Simulation summary

With PBE+D3(BJ), we obtain for RuSe2 [P-3m1] a volumetric mass density of 7.642 g/cm3, a mean nearest-neighbor separation of 2.481 Å, a unit-cell edge length a of 3.532 Å, a lattice constant c of 5.208 Å and a d_min(Ru–any atom) of 2.481 Å. Experimentally, RuSe2 (pyrite, Pa-3) has a density of 8.25 g/cm³.

With PBEsol, we obtain for Ga2AlSb3 [I-4m2] a volumetric mass density of 5.101 g/cm3, a mean nearest-neighbor separation of 2.653 Å, a unit-cell edge length a of 4.341 Å, a lattice constant c of 18.37 Å and an avg. NN distance at the Sb site (4 neighbors) of 2.656 Å.

Calculations on Au3Pd3Sb2 [R-3m] with PBE yield a volumetric mass density of 12.86 g/cm3, a mean nearest-neighbor separation of 2.783 Å, a unit-cell edge length a of 4.617 Å, a lattice constant c of 24.20 Å and an avg. NN distance at the Sb site (10 neighbors) of 2.924 Å.

With PBE+D3(BJ), we obtain for Zn3S2Se [C222] a volumetric mass density of 5.079 g/cm3, a mean nearest-neighbor separation of 2.388 Å, a unit-cell edge length a of 3.787 Å, a length of lattice vector b of 6.668 Å, a lattice constant c of 8.785 Å and an avg. NN distance at the Zn site (2 neighbors) of 2.375 Å.

Calculations on TaVO4 [I41md] with PBEsol yield a volumetric mass density of 7.534 g/cm3, a mean nearest-neighbor separation of 1.970 Å, a unit-cell edge length a of 6.627 Å, a lattice constant c of 5.941 Å and an avg. NN distance at the V site (6 neighbors) of 1.989 Å.

Calculations on Sm2O2Te [I4/mmm] with PBEsol yield a volumetric mass density of 7.736 g/cm3, a mean nearest-neighbor separation of 2.509 Å, a unit-cell edge length a of 3.951 Å, a lattice constant c of 12.66 Å and an avg. NN distance at the Sm site (4 neighbors) of 2.271 Å. When it is measured, a = 3.996, c = 12.607 Å (powder X-ray diffraction).

Calculations on NbCrCN [R3m] with PBEsol yield a volumetric mass density of 7.299 g/cm3, a mean nearest-neighbor separation of 2.082 Å, a unit-cell edge length a of 3.058 Å, a lattice constant c of 14.40 Å and an avg. NN distance at the Cr site (6 neighbors) of 2.099 Å.

With PBEsol, we obtain for SnZnCs6Te6 [Cm] a volumetric mass density of 4.376 g/cm3, a mean nearest-neighbor separation of 3.113 Å, a unit-cell edge length a of 10.14 Å, a length of lattice vector b of 15.00 Å, a lattice constant c of 8.941 Å and an interaxial angle β in the conventional cell of 102.8 °.

With PBE+D3(BJ), we obtain for SO2 [Pmc2_1] a volumetric mass density of 2.455 g/cm3, a mean nearest-neighbor separation of 1.537 Å, a unit-cell edge length a of 4.864 Å, a lattice constant c of 7.744 Å and an avg. NN distance at the S site (3 neighbors) of 1.616 Å. As measured, SO2 (phase not stated) has a density of 1.928 g/cm³ (82 K).

Calculations on Al4GeO8 [C2/m] with PBEsol yield a volumetric mass density of 3.954 g/cm3, a mean nearest-neighbor separation of 1.801 Å, a unit-cell edge length a of 11.73 Å, a length of lattice vector b of 2.924 Å, a lattice constant c of 9.162 Å and an interaxial angle β in the conventional cell of 124.4 °. In experiments on Al4GeO8 (phase not stated), the density is 3.63 g/cm³.

Calculations on AlGa2InSb4 [R3m] with PBE yield a volumetric mass density of 5.033 g/cm3, a mean nearest-neighbor separation of 2.713 Å, a unit-cell edge length a of 4.476 Å, a lattice constant c of 43.83 Å and an avg. NN distance at the Sb site (4 neighbors) of 2.741 Å.

With PBEsol, we obtain for antiperovskite Co4N a volumetric mass density of 8.393 g/cm3, a mean nearest-neighbor separation of 1.987 Å, a unit-cell edge length a of 3.669 Å and an average Co-site bond length (first coordination sphere) of 2.341 Å. As measured, it has a = 3.738 Å.

With rev-vdW-DF2, we obtain for BN [Fmm2] a volumetric mass density of 2.303 g/cm3, a mean nearest-neighbor separation of 1.449 Å, a unit-cell edge length a of 2.512 Å, a length of lattice vector b of 6.557 Å, a lattice constant c of 4.344 Å and a d_min(B–any atom) of 1.449 Å. Measurements on BN (c-BN, F-43m) find a density of 3.487 g/cm³ (298 K).

With PBE+D3(BJ), we obtain for PtSe2 [P6_3/mmc] a volumetric mass density of 9.667 g/cm3, a mean nearest-neighbor separation of 2.562 Å, a unit-cell edge length a of 3.569 Å, a lattice constant c of 10.99 Å and a d_min(Pt–any atom) of 2.562 Å. Experiment gives PtSe2 (P-3m1) a density of 9.53 g/cm³.

Calculations on GaAlCu2O4 [Imm2] with r2SCAN yield a volumetric mass density of 5.720 g/cm3, a mean nearest-neighbor separation of 1.880 Å, a unit-cell edge length a of 2.906 Å, a length of lattice vector b of 22.77 Å, a lattice constant c of 5.049 Å and an avg. NN distance at the Al site (6 neighbors) of 1.918 Å.

With PBEsol, we obtain for Ti [I4/mmm] a volumetric mass density of 4.819 g/cm3, a mean nearest-neighbor separation of 2.790 Å, a unit-cell edge length a of 3.367 Å, a lattice constant c of 2.909 Å and a d_min(Ti–any atom) of 2.790 Å. When Ti (α, hexagonal close-packed, P63/mmc) is measured, the density is 4.51 g/cm³ (298 K).

Calculations on AlInSb2 [P-4m2] with PBEsol yield a volumetric mass density of 5.026 g/cm3, a mean nearest-neighbor separation of 2.716 Å, a unit-cell edge length a of 4.482 Å, a lattice constant c of 6.336 Å and an avg. NN distance at the Al site (4 neighbors) of 2.687 Å.

With PBEsol, we obtain for AuInAg6 [P4/mmm] a volumetric mass density of 11.57 g/cm3, a mean nearest-neighbor separation of 2.871 Å, a unit-cell edge length a of 4.135 Å, a lattice constant c of 8.051 Å and an avg. NN distance at the Au site (12 neighbors) of 2.880 Å.

With PBE, we obtain for In8PdAu [C222] a volumetric mass density of 8.080 g/cm3, a mean nearest-neighbor separation of 2.822 Å, a unit-cell edge length a of 6.471 Å, a length of lattice vector b of 11.95 Å, a lattice constant c of 6.493 Å and an avg. NN distance at the Pd site (8 neighbors) of 2.815 Å.

With PBE, we obtain for HfZnO3 [R3c] a volumetric mass density of 8.176 g/cm3, a mean nearest-neighbor separation of 2.018 Å, a unit-cell edge length a of 5.329 Å, a lattice constant c of 14.46 Å and an avg. NN distance at the Hf site (6 neighbors) of 2.098 Å.

With PBEsol, we obtain for Au3Li [Pm-3m] a volumetric mass density of 15.71 g/cm3, a mean nearest-neighbor separation of 2.817 Å, a unit-cell edge length a of 3.983 Å and an avg. NN distance at the Li site (12 neighbors) of 2.817 Å. Experiment gives it a = 3.973 Å (diffraction).

With PBEsol, we obtain for CoFe2Pd [P3m1] a volumetric mass density of 9.461 g/cm3, a mean nearest-neighbor separation of 2.493 Å, a unit-cell edge length a of 2.609 Å, a lattice constant c of 8.247 Å and an avg. NN distance at the Pd site (12 neighbors) of 2.621 Å.

Calculations on AlGaIn2S6 [R3] with PBEsol yield a volumetric mass density of 4.376 g/cm3, a mean nearest-neighbor separation of 2.445 Å, a unit-cell edge length a of 6.340 Å and a lattice constant c of 16.96 Å.

Calculations on Zn2PBr [R3m] with PBE+D3(BJ) yield a volumetric mass density of 4.301 g/cm3, a mean nearest-neighbor separation of 2.361 Å, a unit-cell edge length a of 3.985 Å, a lattice constant c of 20.35 Å and an avg. NN distance at the P site (4 neighbors) of 2.291 Å.

With r2SCAN, we obtain for GeO2 [Pccn] a volumetric mass density of 3.606 g/cm3, a mean nearest-neighbor separation of 1.727 Å, a unit-cell edge length a of 4.972 Å, a length of lattice vector b of 8.772 Å, a lattice constant c of 8.838 Å and an avg. NN distance at the Ge site (4 neighbors) of 1.734 Å. As measured, GeO2 (rutile, P42/mnm) has a density of 6.277 g/cm³.

Calculations on Mo3SnSe2Te6 [Cm] with rev-vdW-DF2 yield a volumetric mass density of 7.097 g/cm3, a mean nearest-neighbor separation of 2.672 Å, a unit-cell edge length a of 28.29 Å, a length of lattice vector b of 3.519 Å, a lattice constant c of 6.398 Å and an interaxial angle β in the conventional cell of 102.2 °.

Calculations on GaMg3As [Pm-3m] with PBEsol yield a volumetric mass density of 2.941 g/cm3, a mean nearest-neighbor separation of 2.691 Å, a unit-cell edge length a of 4.971 Å and an avg. NN distance at the As site (6 neighbors) of 2.485 Å.

With LDA, we obtain for AgCuIn [P3m1] a volumetric mass density of 9.897 g/cm3, a mean nearest-neighbor separation of 2.657 Å, a unit-cell edge length a of 4.489 Å, a lattice constant c of 5.503 Å and an avg. NN distance at the Ag site (14 neighbors) of 2.940 Å.

With PBEsol, we obtain for AlInZn2O5 [P6_3/mmc] a volumetric mass density of 5.702 g/cm3, a mean nearest-neighbor separation of 1.949 Å, a unit-cell edge length a of 3.258 Å, a lattice constant c of 22.34 Å and an avg. NN distance at the Al site (5 neighbors) of 1.882 Å. As measured, it has a = 3.295, c = 22.56 Å ((1,2)-type).

With PBE, we obtain for cubic perovskite VPbO3 (remark: doubtful) a volumetric mass density of 8.599 g/cm3.

Calculations on CoSe [P6_3/mmc] with PBE yield a volumetric mass density of 7.821 g/cm3, a mean nearest-neighbor separation of 2.454 Å, a unit-cell edge length a of 3.606 Å, a lattice constant c of 5.201 Å and an avg. NN distance at the Co site (6 neighbors) of 2.454 Å. Measurements on it find a density of 7.65 g/cm³ (NiAs type) and a = 3.629, c = 5.301 Å (NiAs type).

Calculations on PdIrFe2 [P4/mmm] with PBE (remark: not the ground state) yield a volumetric mass density of 12.59 g/cm3, a mean nearest-neighbor separation of 2.650 Å, a unit-cell edge length a of 2.699 Å, a lattice constant c of 7.434 Å and an avg. NN distance at the Ir site (12 neighbors) of 2.657 Å.